Simulation summary

AsBa2BiCa2S (space group I4mm) by DFT-r2SCAN => mean atomic volume 34.5 Å3/atom
calcium scandate (CaSc2O4) (space group Fd-3m) by MACE-MPA-0+D3(BJ) (machine-learned potential) => mean atomic volume 13.4 Å3/atom [experiment: CaSc2O4 (Pnma): volume 11.80 Å³/atom (diffraction)]